| crystal | space group | case | theory | remark | result | expt. |
|---|---|---|---|---|---|---|
| Pt3Se4S2 | R3 | (0001)-plane biaxial strain: -1% | PBE+D3(BJ) | doubtful | N(E) within ~0.2 eV of EF 0.158 states/eV per atom | - |
| Fe2PtNi | P4/mmm | - | RPBE | - | ΔHf -0.20 eV per atom | - |
| VCl2 | C2/m | - | r²SCAN+rVV10 | - | calculated band gap Eg 2.31 eV | - |
| Sr4AlSbO8 | C2/m | - | HSE06 hybrid DFT | - | calculated minimum vertical band gap 4.338 eV | - |
| TiSnS2Se2 | P3m1 | (0001)-plane biaxial strain: -1% | PBE+D3(BJ) | - | V/N 21.7 A^3/atom | - |
| PdTaNbS6 | - | sheet | AM05 | - | N(E) within ~0.2 eV of EF 0.158 states/eV per atom | - |
| rock-salt PbTe | Fm-3m | - | r2SCAN meta-GGA | without LO-TO splitting | highest phonon wavenumber at q = 0 (without LO–TO splitting) 30 1/cm | highest zone-centre phonon 31.7 cm⁻¹ (a transverse optical mode, at 300 K) |
| Ga2AlAs3 | Imm2 | (001)-plane biaxial strain: +1.6% | DFT (PBEsol) | - | lowest optical phonon frequency at Γ (imaginary shown as negative) 75.80 1/cm | - |
| Ag2Cu3InSn2 | Pm | shear strain of +3% between the [001] and [010] directions | PET-MAD-S 1.6 (machine-learned potential) | - | ΔE vs. the undeformed cell 1.117 meV per atom; σ_shear 0.644 GPa | - |
| CdCN2 | R-3m | - | r2SCAN meta-GGA | without LO-TO splitting | highest phonon wavenumber at q = 0 (without LO–TO splitting) 2074 1/cm | - |
| monoclinic Cr3Te4 | - | ISPIN = 1 | DFT (PBE) | - | N(E) within ~0.4 eV of EF 1.063 states/eV per atom | - |
| TiSe2 | Pca2_1 | at a pressure of 2 GPa | DFT (PBE) | - | V/N 20.1 A^3/atom | TiSe2 (P-3m1) at ambient pressure: volume 21.60 Å³/atom (diffraction) |
| Pb3SnS4 | Cmmm | - | DFT (PBEsol) | - | V/N 25.2 A^3/atom | - |
| calomel (HgCl) | - | - | rev-vdW-DF2 | - | ΔHf -0.64 eV per atom | formation enthalpy -265.22 kJ/mol for Hg2Cl2 (298 K) |
| Ni3AuCu2Sn2 | Pm | - | r2SCAN meta-GGA | - | calculated band gap Eg 0.00 eV | - |
| scheelite HfGeO4 | - | at a pressure of 20 GPa | LAK | - | V/N 9.8 A^3/atom | HfGeO4 (I41/a) at ambient pressure: volume 10.34 Å³/atom (diffraction) |